Calculated properties

Dy2O6S [C2/c, No. 15] by r²SCAN (remark: without LO-TO splitting) -> maximum zone-center phonon frequency (no LO-TO splitting) 1178 cm⁻¹
Sn2Ni2SrO7 [I4/mmm, No. 139] by r2SCAN+U (remark: without LO-TO splitting) -> maximum zone-center phonon frequency (no LO-TO splitting) 808 cm⁻¹
AlScMgO4 [R3m, No. 160] by r²SCAN (remark: without LO-TO splitting) -> maximum zone-center phonon frequency (no LO-TO splitting) 735 cm⁻¹; vs expt.: AlScMgO4 (alloy, R-3m): highest zone-centre phonon = 840 cm⁻¹ (polarised Raman scattering)
NbTiBi3O9 [P2_1, No. 4] by r²SCAN (remark: without LO-TO splitting) -> maximum zone-center phonon frequency (no LO-TO splitting) 828 cm⁻¹
LaZnSbO [P4/nmm] by r²SCAN (remark: without LO-TO splitting) -> maximum zone-center phonon frequency (no LO-TO splitting) 390 cm⁻¹
PdSn4 [Ccce] by r²SCAN (remark: without LO-TO splitting) -> maximum zone-center phonon frequency (no LO-TO splitting) 157 cm⁻¹
V2CrKO7 [P2/c, No. 13] by r2SCAN+U (remark: without LO-TO splitting) -> maximum zone-center phonon frequency (no LO-TO splitting) 1046 cm⁻¹
Ni2CeAs2 [P4/nmm, No. 129] by r²SCAN (remark: without LO-TO splitting) -> maximum zone-center phonon frequency (no LO-TO splitting) 261 cm⁻¹
Cr3Sr5O12F [P2_1, No. 4] by r2SCAN+U (remark: without LO-TO splitting) -> maximum zone-center phonon frequency (no LO-TO splitting) 903 cm⁻¹
InAg2BSe4 [I-4, No. 82] by r²SCAN (remark: without LO-TO splitting) -> maximum zone-center phonon frequency (no LO-TO splitting) 530 cm⁻¹
CH3NH3F [R3m, No. 160] by r2SCAN+rVV10 (remark: without LO-TO splitting) -> maximum zone-center phonon frequency (no LO-TO splitting) 3125 cm⁻¹
AlGaCa2O5 [Ima2, No. 46] by r²SCAN (remark: without LO-TO splitting) -> maximum zone-center phonon frequency (no LO-TO splitting) 770 cm⁻¹
Sr2CaBN3 [P4/mmm] by r²SCAN (remark: without LO-TO splitting) -> maximum zone-center phonon frequency (no LO-TO splitting) 1712 cm⁻¹
La6IrO12 [R-3] by r²SCAN (remark: without LO-TO splitting) -> maximum zone-center phonon frequency (no LO-TO splitting) 673 cm⁻¹
C2H10F10N2Np2 [C2/c, No. 15] by r2SCAN+rVV10 (remark: without LO-TO splitting) -> maximum zone-center phonon frequency (no LO-TO splitting) 3302 cm⁻¹
Cu2HgO4 [I41/amd] by r²SCAN (remark: without LO-TO splitting) -> maximum zone-center phonon frequency (no LO-TO splitting) 649 cm⁻¹